DFT results

HSEsol predicts that EuSrAsI (space group R3m) (+6.75% shear deformation between [1-100] and [0001]) has a maximum spin magnetic moment on a single atom of 6.731 Bohr magnetons.
HSE06@PBE predicts that a two-dimensional structure of In2SeS (remark: doubtful) has a CBM depth below vacuum of 3.99 eV.
r2SCAN predicts that rock-salt GeS has an incompressibility of 68 GPa. Measurements on GeS (alpha-SnS type, Pnma) find a bulk modulus of 40.7 GPa.
LDA gives Au2HgSn (space group P-6m2) a unit-cell edge length a of 4.255 Å, a lattice parameter c of 16.61 Å, a crystal density of 13.64 g/cm³, a nearest-neighbor distance averaged over all atoms of 2.786 Å, a d_min(Hg–first shell) of 2.808 Å and a distance from mercury to the furthest atom in its first coordination sphere of 2.816 Å.
BLYP predicts that B8 MgTe ((10-10) biaxial strain, ε = -2%) has a CBM effective mass of 0.27 m_e.
PBE predicts that GaVC2 (space group P3m1) (-2.25% uniaxial strain along [0001], other dimensions held) has a directionally averaged hole effective mass (harmonic mean) of 0.723 m_e and a σ (uniaxial, tension positive) of -5.939 GPa.
PET-MAD-S 1.6+D3(BJ) (machine-learned potential) gives Cd3ZnS3Se (space group Pm) a formation enthalpy of -0.87 eV atom⁻¹.
PET-OMat-S (machine-learned potential) predicts that β-CuCl (remark: without LO-TO splitting) has a highest Γ-point phonon frequency of 254 cm^-1. In experiments on CuCl (F-43m), the highest zone-centre phonon is 166 cm⁻¹ (4.2 K, inelastic neutron scattering).
r2SCAN gives ZrTaCN (space group P4/mmm) (+0.8% [001] uniaxial strain) an average transverse strain of -0.116 %.
PBEsol gives B-type Sc2O3 (space group C2/m) a mean atomic volume of 11.0 Å³/atom. Experiment gives Sc2O3 (Ia-3) a volume of 11.89 Å³/atom (296 K, diffraction).
HSE06@PBE predicts that a sheet of MoS2 (+2.4% biaxial strain in its plane) has a theoretical band-gap energy of 1.59 eV.
rigid-ion Morse (force field) predicts that GeSi3O8 (space group P2/m) (+2% (001) biaxial strain, out-of-plane dimension fixed) has an elastic strain energy of 15.28 meV/atom and an average of the two in-plane principal stresses (tension taken as positive) of 13.65 GPa.
PBEsol predicts that Al2PAs (space group Pmn21) has a Hill shear modulus of 42.61 GPa, a VRH Young's modulus of 108.4 GPa, a VRH Poisson's ratio of 0.272, an empirically estimated Vickers hardness of 6.434 GPa and a longitudinal sound velocity vl (polycrystalline) of 6.658 km/s.
HSEsol predicts that CrAsO4 (space group Cmcm) (remark: not the ground state) has a theoretical band-gap energy of 3.05 eV.
LDA (VWN) gives Fe2PBr (space group P4mm) (ferromagnetic) a theoretical band-gap energy of 0.00 eV.
PBE gives Au2CuSn3 (space group Cmc2_1) (+2% (001) biaxial strain, out-of-plane dimension fixed) (remark: doubtful) an elastic strain energy of 8.380 meV/atom.
MEAM (force field) gives L10 FePt (space group P4/mmm) ((001) biaxial strain, ε = -1.6%) an elastic strain energy of 4.989 meV/atom and an average of the two in-plane principal stresses (tension taken as positive) of -3.948 GPa.
MACE-MPA-0+D3(BJ) (machine-learned potential) gives La2PbSnO6 (space group R-3) (remark: without LO-TO splitting) a highest Γ-point phonon frequency of 571 cm^-1.
PET-MAD-S 1.6 (machine-learned potential) gives Na3AuI4 (space group R-3m) a formation enthalpy of -1.15 eV atom⁻¹.
PBEsol predicts that SrEuTi2O6 (space group Fm-3m) (under 3 GPa) has a mean atomic volume of 11.6 Å³/atom.
PBE+U gives cubic SrTiO3 (space group Pm-3m) (+0.8% uniaxial strain along [111]) (remark: without LO-TO splitting) a highest Γ-point phonon frequency of 531 cm^-1. Experiment gives unstrained SrTiO3 (cubic perovskite, Pm-3m) a highest zone-centre phonon of 546.1 cm⁻¹ (single crystal, 300 K, FTIR reflectivity).
PBE0@PBE predicts that SnCdO2 (space group P4mm) has a theoretical Eg (direct) of 1.991 eV.
rSCAN gives a sheet of GaTe a frequency of the lowest Γ-point optical mode (negative values denote imaginary frequencies) of 46.70 cm^-1.
PBE gives fcc Ir (space group Fm-3m) a mean atomic volume of 14.5 Å³/atom. As measured, it has a volume of 14.15 Å³/atom (diffraction).
PBE gives ZrTa (space group Pm-3m) a theoretical band-gap energy of 0.00 eV.
GW (G0W0@PBE) predicts that LiBaGaP2 (space group I-4m2) has a theoretical Eg (direct) of 0.987 eV.
WC predicts that body-centered tetragonal Sn (space group I4/mmm) (input structure in space group I4/mmm) (remark: doubtful: it includes the strain energy of another functional's geometry) has an E − Eβ-Sn of 23.02 meV/atom.
PET-OMat-S (machine-learned potential) predicts that Ga2PSb (space group P3m1) (on the lattice of In2PSb) has a frequency of the lowest Γ-point optical mode (negative values denote imaginary frequencies) of 62.06 cm^-1.
SCC-DFTB (tight binding) predicts that hcp Ag (-1% [0001] uniaxial strain) has a mean atomic volume of 19.2 Å³/atom. In experiments on unstrained Ag (P63/mmc), the volume is 17.81 Å³/atom (diffraction).
PET-OMat-S+D3(BJ) (machine-learned potential) gives GeSiO4 (space group Cmmm) ((001) biaxial strain, ε = -1.5%) a mean atomic volume of 8.5 Å³/atom.
r2SCAN predicts that KScNb2O6 (space group P4/mmm) has a formation enthalpy of -2.69 eV atom⁻¹.
PBEsol predicts that Mn2SSe (space group R-3m) (+3.6% (11-20) biaxial strain, out-of-plane dimension fixed) (remark: not the ground state) has a theoretical band-gap energy of 0.00 eV.